{"formula": "ZnSe (zinc selenide)", "sg": "#160", "case": "+2% (0001) biaxial strain", "xc": "GGA-PBEsol", "lowest optical phonon at the zone centre (negative if imaginary) [cm⁻¹]": 43.15}
{"formula": "CaInAlTe4 (calcium indium aluminum telluride)", "sg": "#125", "xc": "r²SCAN", "volume [Å³ per atom]": 33.9}
{"formula": "SrCuO2 (strontium copper oxide)", "sg": "#123", "case": "same cell size and shape as SrAgO2", "measured": "SrCuO2 (Cmcm): optical gap 1.42 eV (roughly, for light polarised along the Cu–O chains, at 300 K, by optical absorption and photoreflectance, on a single crystal)", "xc": "r²SCAN", "calculated band gap [eV]": 0.00}
{"formula": "CaZrHf2O7 (calcium zirconium hafnium oxide)", "sg": "#5", "case": "+1% (001) biaxial strain", "xc": "DFT-LDA", "calculated smallest direct gap [eV]": 4.535}
{"formula": "Li-Mg-Pt-Sn compound LiMgPtSn", "sg": "#216", "xc": "OFR2", "density of states within about 0.2 eV of the Fermi level [states/eV per atom]": 0.270, "mean Fermi velocity [10⁵ m/s]": 9.699}
{"formula": "In2Al5P3As4", "sg": "#160", "xc": "DFT-LDA", "electron effective mass [electron masses]": 0.34}
{"formula": "ZnSc2HfO6 (zinc scandium hafnium oxide)", "sg": "#148", "xc": "MACE-MPA-0 (machine-learned potential)", "volume [Å³ per atom]": 12.6}
{"formula": "Ag2TiCrS4 (silver titanium chromium sulfide)", "sg": "#10", "case": "same cell size and shape as Na2TiCrS4", "xc": "HSE", "largest spin moment on one atom [μB]": 3.061}
{"formula": "SrAgO2", "sg": "P4/mmm", "xc": "RPA@r2SCAN", "formation energy [eV per atom]": -1.61}
{"formula": "Ba2LaBiO6", "sg": "R-3", "xc": "TM", "electron effective mass [electron masses]": 0.53}
{"formula": "W3VCN", "sg": "#44", "case": "-1.5% (010) biaxial strain", "xc": "r²SCAN", "volume [Å³ per atom]": 11.5}
{"formula": "SnGeSi2O8", "sg": "Immm", "xc": "MS0", "electron effective mass [electron masses]": 0.31}
{"formula": "MgZn3Ge2O8", "sg": "#166", "xc": "GGA-PBEsol", "longitudinal speed of sound in a polycrystal [km/s]": 7.044, "transverse speed of sound in a polycrystal [km/s]": 3.642, "elastic Debye temperature [K]": 558.3}
{"formula": "Mg2VTaN4", "sg": "P2/m", "xc": "PBEsol+SOC", "magnetic moment [μB per atom]": 0.18}
{"formula": "ZrVNi2Ge4 (zirconium vanadium nickel germanide)", "sg": "#99", "xc": "MACE-MPA-0 (machine-learned potential)", "elastic constant C44 [GPa]": 79.07, "Poisson's ratio (Hill average)": 0.280, "longitudinal speed of sound in a polycrystal [km/s]": 5.213, "transverse speed of sound in a polycrystal [km/s]": 2.881, "elastic Debye temperature [K]": 385.3}
{"formula": "TiSiC2", "sg": "#160", "case": "+2% (0001) biaxial strain", "xc": "rev-vdW-DF2", "energy relative to the unstrained cell [meV/atom]": 10.97, "mean in-plane stress, positive in tension [GPa]": 7.322}
{"formula": "ScPtZn", "sg": "P-62m", "xc": "GGA-PBEsol", "density of states within about 0.2 eV of the Fermi level [states/eV per atom]": 0.752}
{"formula": "Mg4Zn2In", "sg": "R-3m", "case": "on the lattice of Mg4Au2In", "xc": "HSE", "calculated band gap [eV]": 0.00}
{"formula": "CdSc2O4", "sg": "P-42m", "xc": "GGA-PBEsol", "hole mass (harmonic mean over directions) [m_e]": 1.889, "shear modulus (Hill average) [GPa]": 21.89, "Young's modulus (Hill average) [GPa]": 59.94, "elastic constant C11 [GPa]": 98.86, "elastic constant C12 [GPa]": 82.10}
{"formula": "Zr3GeO8", "sg": "#215", "xc": "HSE", "calculated band gap [eV]": 5.72}
{"formula": "SrZnO2 (strontium zinc oxide)", "sg": "#166", "case": "-1% (10-10) biaxial strain", "xc": "r2SCAN+D4", "remark": "without LO-TO splitting", "highest zone-center phonon [cm⁻¹]": 785}
{"formula": "BaHfSb2O8", "sg": "#12", "xc": "r2SCAN+D3(BJ)-ATM", "formation energy [eV per atom]": -2.27}
{"formula": "HgAg2SiTe4", "sg": "I-42m", "xc": "PBEsol0", "calculated band gap [eV]": 1.18}
{"formula": "SbRhF6", "sg": "R-3", "xc": "GGA-PBEsol", "formation energy [eV per atom]": -1.89}
{"formula": "L12 MnPt3", "case": "-1% (111) biaxial strain", "measured": "unstrained MnPt3 (Pm-3m): volume 14.83 Å³/atom (diffraction)", "xc": "OFR2", "volume [Å³ per atom]": 14.5}
{"formula": "TeOH2", "sg": "#29", "xc": "DD-r2SCANH+SOC", "calculated smallest direct gap [eV]": 2.327}
{"formula": "Ag2TlBiCl6", "sg": "R3", "case": "+1% biaxial strain in the (0001) plane", "xc": "r2SCAN+SOC", "calculated band gap [eV]": 2.03}
{"formula": "Lu2TaNbSe8 (lutetium tantalum niobium selenide)", "sg": "#3", "xc": "r²SCAN", "hole mass (harmonic mean over directions) [m_e]": 0.327, "highest zone-centre vibration of the computed cell [cm⁻¹]": 277.4}
{"formula": "NbV2Ga3", "sg": "C2/m", "xc": "HSE", "formation energy [eV per atom]": -0.32}
{"formula": "MgCd4Se5", "sg": "I-4m2", "xc": "DFT-LDA", "formation energy [eV per atom]": -0.66}
{"formula": "Mg4TaNbN6 (magnesium tantalum niobium nitride)", "sg": "#8", "case": "+2.4% (100) biaxial strain", "xc": "GGA-PBEsol", "remark": "without LO-TO splitting", "highest zone-center phonon [cm⁻¹]": 829}
{"formula": "Sc2Ni2Ge", "sg": "Immm", "case": "+3% biaxial strain in the (010) plane", "xc": "PET-OMAD-S (machine-learned potential)", "volume [Å³ per atom]": 16.0}